First-principles data

crystal & space group & case & theory & average volume per atom [Å³ per atom] & experimental value \\
\hline
NaIn$_{3}$P$_{2}$Te$_{2}$ & #115 & under biaxial strain of -1% in the (001) plane & CHGNet 0.3.0+D3(BJ) (machine-learned potential) & 31 & - \\
InAl$_{2}$GaAsBi$_{3}$ & #6 & - & DFT-r2SCAN & 31 & - \\
Ba3Au2Cu2As4 & P-3m1 & - & DFT-HSE06 & 26 & - \\
Ta$_{2}$NbTiN$_{4}$ & #25 & - & r²SCAN+SOC & 11 & - \\
In2Sb2S3Se3 & R3m & -1% biaxial strain in the (0001) plane & HSE06+D3(BJ) & 23 & - \\
MgCd$_{4}$SSe$_{4}$ & #44 & - & DFT-r2SCAN & 28 & - \\
HfRu$_{2}$Ga & #71 & - & BEEF-vdW & 16 & - \\
RbMg4P2Sb & P4/mmm & - & DFT-PBEsol & 26 & - \\
Hg$_{2}$SiGeTe$_{2}$ & #6 & - & DFT (LDA) & 24 & - \\
LaYV$_{2}$O$_{8}$ & #119 & - & vdW-DF-cx & 14 & - \\
Cs$_{3}$RbH$_{4}$Se$_{4}$ & #1 & - & AM05 & 34 & - \\
Ca$_{2}$N$_{2}$S & #15 & - & DFT-HSE06 & 18 & - \\
body-centered cubic K & - & - & DFT-r2SCAN & 76 & volume = 75.62 Å³/atom (diffraction) \\
ordered Sn$_{0.5}$Ge$_{0.5}$ & #44 & - & DFT (LDA) & 27 & - \\
MnRh$_{2}$Al$_{3}$ & #123 & - & DFT (LDA) & 13 & - \\
GaIn$_{4}$As$_{3}$Bi$_{2}$ & #160 & - & DFT-r2SCAN & 31 & - \\
AuCd-type MoPt & - & - & PET-OMAD-S (machine-learned potential) & 15 & - \\
TaNbN & #129 & - & TPSS & 13 & - \\
Cd$_{2}$SnSe$_{2}$S$_{2}$ & #42 & - & DFT-r2SCAN & 28 & - \\
Ga$_{3}$N$_{2}$As & #156 & under biaxial strain of -2% in the (10$\bar{1}$0) plane & HSEsol & 14 & - \\
LaYTa$_{2}$O$_{8}$ & #5 & - & DFT-r2SCAN & 13 & - \\
La8AgAuAl2 & I4/mmm & - & vdW-DF-C09 & 28 & - \\
VMoN & P4/nmm & - & DFT-r2SCAN & 11 & - \\
α-Al$_{4}$SiC$_{4}$ & - & +3% strain applied along the [1$\bar{1}$00] axis & DFT-PBEsol & 11 & unstrained Al4SiC4 (P63mc): volume = 11.20 Å³/atom (298 K, diffraction) \\
BaMgPd$_{2}$In$_{2}$ & #164 & - & r²SCAN-L & 25 & - \\
VAu$_{4}$ & #139 & under biaxial strain of -3% in the (001) plane & DFT-r2SCAN & 16 & - \\
PdNiCuAl & #119 & - & DFT-PBEsol & 12 & - \\
ordered Mg$_{0.5}$Zn$_{0.5}$O & #12 & - & rigid-ion Morse (force field) & 9 & - \\
TaW$_{3}$Ru$_{2}$ & #35 & - & HISS & 15 & - \\
B2 TiRu & - & - & DFT-PBEsol & 14 & volume = 14.47 Å³/atom (diffraction) \\
ordered Hf$_{0.5}$Ti$_{0.5}$Al & #123 & - & SevenNet-0 (machine-learned potential) & 18 & - \\
CaMgYWO$_{6}$ & #8 & - & DFT-PBEsol & 12 & - \\